DFT results

We ran hybrid DFT (HSE06) on Mg₄CdS₅ (C2/m) and found that its calculated bandgap is 3.0 eV.

We ran DFT (LDA) on NaMnGe (P4/nmm) and found that its magnetisation μ₀M with spins free to rotate is 0.00 T and its energy gain of the most stable spin configuration, collinear or otherwise, over ferromagnetic alignment is 53 meV per magnetic atom.

We ran hybrid DFT (HSE06) on YCuSe₂ (P2/m) and found that its calculated bandgap is 1.8 eV.

As measured, LiBO2 (P21/c) has an optical gap of 7.56 eV (vacuum-UV transmission cutoff). We ran r2SCANh on LiBO₂ (P2₁) and found that its calculated bandgap is 6.9 eV.

We ran r2SCAN+D4 on P₄S₁₀ (P-1) and found that its calculated bandgap is 2.7 eV.

We ran DFT (r2SCAN) on Eu₂MgH₆ (P-3m1) and found that its calculated bandgap is 0.4 eV.

As measured, Si (Fd-3m) has a volume of 20.02 Å³/atom (300 K, diffraction). When BT8 Si is calculated with DFT-PBE, the V/N is 18 Å3/atom.

We ran PBEsol, harmonic on CdAs₂ (Pna2₁) and found that its lowest zone-centre optic phonon wavenumber calculated with PBEsol (negative when imaginary) is 39 cm-1, its highest Γ-point phonon frequency without LO-TO splitting (PBEsol) is 259 cm-1, its lowest cell-doubling zone-boundary phonon frequency from PBEsol (imaginary frequencies given as negative) is 27 cm-1, its GGA-PBEsol frequency of the leading phonon instability (negative, 0 if absent) is 0 cm-1, its maximum phonon frequency (PBEsol) is 260 cm-1 and its average phonon frequency (PBEsol) is 146 cm-1.